Simulation summary

HSE06+D3 run on LuBrF2 in Cmcm finished: calculated band gap = 6.04 eV
r²SCAN run on Mn2Fe4AlS8 in Amm2 finished: calculated band gap = 0.00 eV
r²SCAN run on Gd2FeAl3 in R-3m finished: calculated band gap = 0.00 eV
r²SCAN run on Fe2GeSe4 in P-42m finished: calculated band gap = 0.00 eV
HSE06 run on Na2CuAs in P63/mmc finished: calculated band gap = 0.22 eV
r2SCAN+rVV10 run on FeO in P42/mmc finished: calculated band gap = 0.00 eV
HSEsol run on CsSnBrCl2 perovskite in P4/mmm finished: calculated band gap = 0.73 eV; vs experiment: CsSnBrCl2 (alloy, Pm-3m): band gap 2.42 eV (diffuse reflectance)
r²SCAN run on HgF2 in I-42d finished: calculated band gap = 1.73 eV
HSE06 run on HgIn2SiTe4 in I-42m finished: calculated band gap = 0.09 eV
HSE06 run on Li3MgTaO5 in P-1 finished: calculated band gap = 5.84 eV
HSE06 run on SrCoOSe in R3m finished: calculated band gap = 2.95 eV
r2SCAN+rVV10 run on BaBe2As2 in I4/mmm finished: calculated band gap = 0.36 eV
r²SCAN run on LiMg2Rh2Sb in Amm2 finished: calculated band gap = 0.00 eV
HSE06 run on SrCaNCl in R-3m finished: calculated band gap = 3.13 eV
HSE06 run on Tl4SnTe3 in I4/mcm finished: calculated band gap = 0.22 eV
HSE06 run on K3SiCl6 in P-1 finished: calculated band gap = 5.30 eV
HSE06 run on CsSn2Br5 in I4/mcm finished: calculated band gap = 3.09 eV; vs experiment: optical gap 3.3 eV (powder, diffuse reflectance)
HSE06 run on Na2FeInO4 in P2/m finished: calculated band gap = 3.56 eV
r2SCAN+rVV10 run on SmSbTe in P4/nmm (remark: 4f levels left out) finished: calculated band gap = 0.00 eV
DD-r2SCANH with spin-orbit coupling run on fluorite-type BaF2 finished: calculated band gap = 11.75 eV; vs experiment: band gap 10.5 eV
HSE06 run on CdS2O7 in C2/c finished: calculated band gap = 5.97 eV
HSE06 run on Sr3Cu2AuAs3 in Cmcm finished: calculated band gap = 0.46 eV
GGA-PBE run on GdRu4Si3B in P4/nmm finished: calculated band gap = 0.00 eV
HSE06 run on CsMgBi in P4/nmm finished: calculated band gap = 1.13 eV